DFT results

With r2SCAN, we obtain for the (111) surface of HfNi4Be2Si2 (P4/mmm) (no spin) an E_surf of 2.25 J/m².
With r2SCAN+rVV10, we obtain for I4/mcm W2B(101) on P42/mnm SnO2(101) a minimum interfacial distance of 1.86 Å and an interfacial dipole shift of -1.39 eV.
With HSE06, we obtain for Sr2GaSbO6 (I4/m) a calculated smallest direct gap of 3.24 eV.
Calculations on the rock-salt NaI(100)/cubic InSb(100) interface, fit 2 with r2SCAN+rVV10 yield an ideal work of separation (W_sep) of 0.401 J/m², a minimum interfacial distance of 3.17 Å and an interfacial dipole shift of -0.688 eV.
Calculations on the fcc Pb(111)/cubic Cs2GeF6(111) interface with r2SCAN+rVV10 (remark: this method failed a lab check: work of separation) yield an ideal work of separation (W_sep) of 0.196 J/m².
With r2SCAN+rVV10 with HSE06 band edges, we obtain for a tetragonal LaOF(101)/hexagonal CdS(10-10) stack a valence band discontinuity ΔEv (positive if higher in LaOF) of -1.29 eV and a conduction band discontinuity ΔEc (positive if higher in LaOF) of 2.92 eV.
With r2SCAN+rVV10 with HSE06 band edges, we obtain for a cubic PbTe(100)/orthorhombic Ba2ZnSb2(010) stack a valence band discontinuity ΔEv (positive if higher in PbTe) of -0.320 eV and a conduction band discontinuity ΔEc (positive if higher in PbTe) of -0.550 eV.
With HSE06 + spin-orbit coupling, we obtain for the ZnCdTe (Zn content 18.75%)/CdMgTe (Cd content 6.25%) interface, (001) orientation, at the in-plane lattice constant of Zn0.125Cd0.875Te a conduction band discontinuity ΔEc (positive if higher in Cd0.0625Mg0.9375Te) of 0.836 eV, a valence band discontinuity ΔEv (positive if higher in Zn0.1875Cd0.8125Te) of 0.653 eV, a calculated Eg(Zn0.1875Cd0.8125Te) of 1.33 eV and a calculated Eg(Cd0.0625Mg0.9375Te) of 2.82 eV.
Calculations on CsCl-type CoHf with r2SCAN yield a volume of 15.9 Å3/atom. Experiment gives it a volume of 15.84 Å³/atom (diffraction).
With r2SCAN+rVV10 with HSE06 band edges, we obtain for Fm-3m Xe(100) on Pnma Sr2Sn(001) a valence band discontinuity ΔEv (positive if higher in Xe) of -5.82 eV and a conduction band discontinuity ΔEc (positive if higher in Xe) of 0.624 eV.
Calculations on SnS monolayer/1T-TaS2 with r2SCAN+rVV10 with HSE06 band edges (remark: this method failed a lab check: a barrier's change between two contacts, against spectra) yield a ΦBn of 1.80 eV and a ΦBp of 0.337 eV.
Calculations on a tetragonal CdSiAs2(101)/tetragonal InGaAs2(100) [zincblende (110)] stack with r2SCAN+rVV10 with HSE06 band edges yield a valence band discontinuity ΔEv (positive if higher in CdSiAs2) of 0.000204 eV and a conduction band discontinuity ΔEc (positive if higher in CdSiAs2) of 0.895 eV.